Calculated properties

| Crystal | Space group | Case | Functional | Remark | Result | measured |
|---|---|---|---|---|---|---|
| YSc3InN5 | Cm | +1.2% [010] uniaxial strain | r²SCAN | - | calculated lowest direct bandgap 1.645 eV | - |
| CoCuAl2 | P4/mmm | - | PBE | - | near-Fermi-level density of states (DOS, window half-width ≈ 0.2 eV) 0.375 states/eV per atom; ⟨vF⟩ 5.692 10⁵ m/s; near-EF spin polarization 1.69 %; maximum spin magnetic moment on a single atom 0.506 μB | - |
| FeBi2SnO6 | Cm | - | LDA | not the ground state | net magnetization 0.41 μB per atom | - |
| InI3 | - | sheet | PBE0@PBE | - | calculated E_gap 3.45 eV | - |
| LiCoSc2 | Fm-3m | - | r²SCAN | - | formation energy from the elements -0.08 eV atom⁻¹ | - |
| Ag3SnP7 | P21/m | +3% biaxial strain in the (001) plane, other dimensions held | PET-MAD-S 1.6 (machine-learned potential) | - | strain energy Es 16.68 meV per atom; average in-plane normal stress (+ tensile, − compressive) 4.095 GPa | - |
| PTO | Amm2 | - | PBEsol | - | average volume per atom 12.3 Å³ per atom | PbTiO3 (P4mm): volume 12.66 Å³/atom (90 K, diffraction) |
| cubic STO | Pm-3m | - | PBE | - | cell length a 3.941 Å; crystallographic density Dx 4.977 g/cm^3; mean nearest-neighbour distance 2.134 Å | a = 3.91 Å (single crystal, substrate, X-ray diffraction), density 5.12 g/cm³ (perovskite, from unit-cell volume) |
| MgTeO4 | Cmcm | - | PBEsol | without LO-TO splitting | maximum zone-center phonon frequency (no LO-TO splitting) 833 cm⁻¹ | - |
| ScBi2FeO6 | R3 | under biaxial strain of +2.4% in the (0001) plane | PET-OMat-S (machine-learned potential) | - | strain energy Es 12.65 meV per atom; average in-plane normal stress (+ tensile, − compressive) 5.978 GPa | - |
| LiBiMnO4 | Imma | - | r²SCAN | - | net magnetization 0.00 μB per atom | - |
| Pt8GeSi7 | Pm | - | PBEsol | - | shortest center-to-vertex distance in the Ge coordination polyhedron 2.489 Å; maximum distance from Ge to its first-shell neighbors 2.889 Å | - |
| Sn2Si3C2Ge3 | Imm2 | - | PBE | - | cell length a 3.236 Å; b lattice parameter 4.018 Å; c lattice constant 28.99 Å; crystallographic density Dx 4.966 g/cm^3; mean nearest-neighbour distance 2.199 Å | - |
| antimony(III) telluride | - | 2D sheet, in-plane εxx = εyy = +3% | PBE+D3(BJ) | - | ionization energy 5.10 eV | - |
| HfZr2O6 | C2 | -2.4% [100] uniaxial strain | PBE | - | strain energy Es 1.703 meV per atom; σ_uniaxial (tensile > 0) -0.873 GPa | - |
| Bi8Se3S | P3m1 | +0.8% uniaxial strain along [0001] | GFN1-xTB (tight binding) | doubtful: it relaxed to a cell whose proportions differ from the given one's by over 8% | average volume per atom 27.9 Å³ per atom | - |